DFT results

Task: estimate the r²SCAN result for GeV2O4 (space group Fd-3m).
Answer: calculated direct gap Eg^dir 0.81 eV

Q: What does HSE06 give for BiScO4 (space group Cmmm)?
A: The calculated direct gap Eg^dir is 1.75 eV.

As measured, Ga0.75Al0.25As (alloy, F-43m) has a band gap of 1.81 eV (film, 300 K, direct, reflectivity).
Q: What does HSE06 give for luzonite Ga3AlAs4 (space group P-43m)?
A: The calculated direct gap Eg^dir is 1.74 eV.

Q: What does HSE06 give for Lu7AgGe4O20 (space group P1)?
A: The calculated direct gap Eg^dir is 1.92 eV and the calculated band-gap energy (incl. SOC) is 1.87 eV.

Task: estimate the HSE06 result for (H3O)Cd(HCl)I2Cl (space group C2/m).
Answer: calculated direct gap Eg^dir 3.57 eV and calculated band-gap energy (incl. SOC) 3.15 eV

Task: estimate the HSE06 result for Tb7FeI12 (space group R-3) (remark: 4f levels left out).
Answer: calculated direct gap Eg^dir 0.58 eV

Task: estimate the HSE06 result for Sr3WN4 (space group Pmn2_1).
Answer: calculated direct gap Eg^dir 3.32 eV

Task: estimate the HSE06 result for Ba2Sr2CdSc2HfO8Te2 (space group I-4m2).
Answer: calculated direct gap Eg^dir 3.00 eV and calculated band-gap energy (incl. SOC) 2.59 eV

Task: estimate the HSE06 result for Na3CuCdMo3O12 (space group Ia-3).
Answer: calculated direct gap Eg^dir 2.37 eV and calculated band-gap energy (incl. SOC) 2.34 eV

Q: What does r²SCAN give for Cs2HfO3 (space group Cmce)?
A: The calculated direct gap Eg^dir is 4.04 eV.

Q: What does HSE06 give for Han purple (BaCuSi2O6) (space group I4/mmm)?
A: The calculated direct gap Eg^dir is 4.33 eV.

Q: What does HSE06 give for B3As2P (space group Cc)?
A: The calculated direct gap Eg^dir is 2.58 eV and the calculated band-gap energy (incl. SOC) is 1.78 eV.

Q: What does HSE06 give for ordered Ga3.5Al3.5O9 (space group R32)?
A: The calculated direct gap Eg^dir is 2.63 eV.

Task: estimate the r²SCAN result for Os4ZnAl6Si (space group P4mm).
Answer: calculated direct gap Eg^dir 0.30 eV

Task: estimate the HSE06 result for Na2ScInSe4 (space group P2/m).
Answer: calculated direct gap Eg^dir 1.76 eV and calculated band-gap energy (incl. SOC) 1.37 eV

Q: What does HSE06+D3 give for Cs4Mg3As2S2 (space group Cccm)?
A: The calculated direct gap Eg^dir is 1.59 eV and the mass density is 3.68 g/cc.

Task: estimate the HSE06 result for TeSO6 (space group C2/m).
Answer: calculated direct gap Eg^dir 2.60 eV and calculated band-gap energy (incl. SOC) 2.44 eV

Task: estimate the r²SCAN result for BeIn2O4 (space group Pnma).
Answer: calculated direct gap Eg^dir 2.36 eV

In experiments on CdP2 (Pna21), the density is 4.19 g/cm³ (α, single crystal, directly measured density). In experiments on CdP2 (P43212), the band gap is 2.02 eV (single crystal, 293 K). In experiments on CdP2 (phase not stated), the band gap is 2.02 eV.
Task: estimate the r²SCANh result for CdP2 (space group Pna21).
Answer: calculated direct gap Eg^dir 2.42 eV, calculated band-gap energy (incl. SOC) 2.11 eV, mass density 4.14 g/cc and energy relative to competing phases -47 meV atom⁻¹

Task: estimate the HSE06 result for MgZn5O6 (space group Cm).
Answer: calculated direct gap Eg^dir 2.81 eV

Q: What does r²SCAN+U give for Sr3V2Si3O12 (space group Ia-3d)?
A: The calculated direct gap Eg^dir is 1.25 eV.

Task: estimate the HSE06 result for Li2MgSn6B16N16Se14 (space group P3).
Answer: calculated direct gap Eg^dir 1.61 eV

Measurements on NaTaO3 (Pnma) find a band gap of 4.0 eV (orthorhombic perovskite).
Task: estimate the HSE06 result for orthorhombic NaTaO3 (space group Pnma).
Answer: calculated direct gap Eg^dir 4.21 eV

Q: What does HSE06 give for RbYHf2O6 (space group P4/mmm)?
A: The calculated direct gap Eg^dir is 4.86 eV.

When Ta2O5 (Amm2) is measured, the band gap is 4.0 eV (powder, diffuse reflectance). When Ta2O5 (phase not stated) is measured, the band gap is 4.0 eV (n-type) and the density is 8.2 g/cm³ (printed as specific gravity).
Task: estimate the HSE06 result for Ta2O5 (space group Fm-3m).
Answer: calculated direct gap Eg^dir 4.60 eV, calculated band-gap energy (incl. SOC) 4.52 eV, mass density 4.44 g/cc and energy relative to competing phases 128 meV atom⁻¹

Q: What does HSE06 give for Bi2Mg4Al8Te13 (space group I-4)?
A: The calculated direct gap Eg^dir is 2.47 eV and the calculated band-gap energy (incl. SOC) is 2.12 eV.

Task: estimate the HSE06 result for K2VSeO5F (space group P2_1/c).
Answer: calculated direct gap Eg^dir 4.73 eV and calculated band-gap energy (incl. SOC) 4.67 eV

Task: estimate the HSE06 result for Ba2BiV3O11 (space group P2_1/c).
Answer: calculated direct gap Eg^dir 4.46 eV

Task: estimate the r²SCAN+rVV10 result for ordered Hg0.3Cd0.7F2 (space group C2/m).
Answer: calculated direct gap Eg^dir 2.70 eV

Task: estimate the HSE06 result for OsTeS (space group Pbca).
Answer: calculated direct gap Eg^dir 0.87 eV and calculated band-gap energy (incl. SOC) 0.81 eV

Q: What does HSE06 give for ordered Mg0.5Cd0.5BeS2 (space group Pc)?
A: The calculated direct gap Eg^dir is 4.08 eV.

Experiment gives Li3SrMnN3 (R-3) a band gap of 1.11 eV (powder, diffuse reflectance).
Task: estimate the HSE06 result for Li3SrMnN3 (space group R-3).
Answer: calculated direct gap Eg^dir 2.67 eV